DFT-PBE gives ordered Mg0.5Zn0.5O (P-6m2, #187) a volume of 11.6 Å³/atom.

DFT-PBEsol predicts that Ru2GeSi (P4/mmm) has a volume of 12.9 Å³/atom.

PET-OMAD-S (machine-learned potential) predicts that ScAlN2 (P3m1) (+1.2% biaxial strain in the (0001) plane) has a volume of 12.3 Å³/atom.

Measurements on unstrained Na3P (P63/mmc) find a volume of 23.32 Å³/atom (165 K, diffraction). DFT-PBEsol predicts that hexagonal Na3P (P63/mmc) (-1% biaxial strain in the (0001) plane) has a volume of 22.5 Å³/atom.